Computed values

According to rVV10, YbOCl (space group R-3m) (remark: 4f levels left out) has a calculated direct gap E_g,dir of 4.639 eV.
At the LDA level, SiGe (space group P-4m2, No. 115) (+3% uniaxial strain along [100]) (remark: doubtful: the gap is so narrow that the bands may be crossed or inverted) shows a calculated direct gap E_g,dir of 0.131 eV.
According to TASK, 2H-MoTe2 (space group P63/mmc) (at 3 GPa) has a calculated direct gap E_g,dir of 1.196 eV. Experiment gives MoTe2 (P63/mmc) at ambient pressure a smallest direct gap of 1.03 eV (room-temperature photoluminescence).
According to LC-ωPBE, La2YAlO6 (space group R-3, No. 148) has a calculated direct gap E_g,dir of 11.82 eV.
According to evGW0@r2SCAN, Pb4O2SBr2 (space group C2/m, No. 12) has a calculated direct gap E_g,dir of 2.727 eV.
At the HSE06 level, MgZnO2 (space group P4/nmm, No. 129) (at 4.5 GPa) shows a calculated direct gap E_g,dir of 4.864 eV. Experiment gives MgZnO2 (alloy, P63mc) a band gap of 4.5 eV (film).
At the HSE06 level, MgZn3Te4 (space group Pmm2, No. 25) shows a calculated direct gap E_g,dir of 2.381 eV. In the lab, MgZn3Te4 (alloy, F-43m) shows a band gap of 2.4 eV (UV-vis-NIR transmittance).
According to HSE06, NaRa2O6Br (space group Fm-3m, No. 225) (-0.5% biaxial strain in the (001) plane) has a calculated direct gap E_g,dir of 2.855 eV.